DFT results

PET-MAD-S 1.6 (machine-learned potential) gives Y6ScInN8 (C2/m) a bulk modulus of 156 GPa. PET-OMAD-S (machine-learned potential) gives ordered Ge0.9Si0.1 (I-4m2) (remark: without LO-TO splitting) a highest zone-center phonon frequency of 380 cm-1. GGA-PBE gives CdZnNbVO7 (P1) (biaxial ε∥ = -3%, (001) plane) an energy relative to the unstrained cell of 11.98 meV/atom and a mean in-plane stress, positive in tension of -4.412 GPa. DFT-LDA gives SnSi2 (Fm-3m) a formation energy of 0.78 eV/atom. GGA-PBE predicts that ScGaN2 (P3m1) (on the lattice of ScAlN2) has a mean distance to the nearest neighbour of 1.976 Å and a mean distance from the Ga site to its 4 nearest neighbours of 1.986 Å. SCAN predicts that face-centered cubic gold has a volume of 17.4 Å³/atom. As measured, it has a volume of 16.96 Å³/atom (diffraction). HSE06@PBE predicts that HfSnO4 (P-4m2) has a calculated band gap of 3.38 eV. GGA-PBE predicts that CoNi3Si4 (R3) (biaxial ε∥ = +3%, (0001) plane) has a lattice constant a of 6.551 Å, a lattice constant c of 7.514 Å, a density of 6.196 g/cm³, a mean distance to the nearest neighbour of 2.369 Å, a shortest distance from Ni to its first shell of neighbours of 2.382 Å and a longest distance from Ni to its first shell of neighbours of 2.881 Å. r²SCAN predicts that B2 cobalt aluminide (+2% [111] uniaxial strain) has a lowest optical phonon at the zone centre (negative if imaginary) of 320.6 cm⁻¹. GGA-PBEsol gives CdS (P63mc) a calculated band gap of 1.03 eV. Experimentally, CdS (sphalerite, F-43m) has a band gap of 2.42 eV (298 K). DFT-LDA predicts that cupric oxide (P4/nmm) has a density of states within about 0.4 eV of the Fermi level of 0.463 states/eV per atom. MACE-MPA-0+D3(BJ) (machine-learned potential) predicts that BiSbTe2 (P3m1) has an elastic constant C44 of 26.37 GPa and a Poisson's ratio (Hill average) of 0.311. PBE+D3(BJ) predicts that AlB5As6 (Amm2) (external pressure of 0.5 GPa) has a longest distance from As to its first shell of neighbours of 2.035 Å and a change in volume of -1.775 %. PBE0@PBE gives ordered Ge0.5Si2.5N4 (I-4) a calculated band gap of 5.80 eV. r²SCAN predicts that bcc iron has a bulk modulus of 165 GPa. Experimentally, it has a bulk modulus of 168 GPa (α, 300 K). GGA-PBEsol gives NaCuSe (P4/nmm) (+2% [110] uniaxial strain) a lowest optical phonon at the zone centre (negative if imaginary) of 45.25 cm⁻¹. GGA-PBE predicts that orthorhombic NiGe (Pnma) (remark: doubtful: it includes the strain energy of another functional's geometry) has a formation energy of -0.28 eV/atom. PBE+U predicts that Li2CoO2F (P-3m1) has a lattice constant a of 2.838 Å and a lattice constant c of 14.12 Å. SevenNet-l3i5 (machine-learned potential) predicts that CdMnTe2 (P4/mmm) (remark: not the ground state) has a volume of 26.9 Å³/atom. HSE06@PBE gives K2NbBiO6 (Fm-3m) a calculated smallest direct gap of 2.167 eV. DFT-LDA gives TiNiGe2Si2 (C2) (external pressure of 5 GPa) a density of states within about 0.2 eV of the Fermi level of 0.527 states/eV per atom. PBE0@PBE predicts that 6H-silicon carbide (P63mc) (relaxed from P63mc polymorph 2) has a calculated smallest direct gap of 4.835 eV. Measurements on SiC (cubic, F-43m) find a smallest direct gap of 6.0 eV (300 K). PBE+D3 gives ordered KCl0.75Br0.25 (R-3m) (+3% equibiaxial strain in (0001), other strain components zero) a mean electron effective mass of 0.45 m_e. GGA-PBEsol gives MoP (P-6m2) (-1% biaxial strain in the (0001) plane) a lattice constant a of 3.177 Å, a lattice constant c of 3.193 Å, a density of 7.553 g/cm³, a mean distance to the nearest neighbour of 2.432 Å, a shortest distance from Mo to its first shell of neighbours of 2.432 Å and a longest distance from Mo to its first shell of neighbours of 2.432 Å. In experiments on unstrained MoP (P-6m2), the density is 7.5 g/cm³. In experiments on unstrained MoP (hexagonal, P-6m2), a = 3.222, c = 3.191 Å.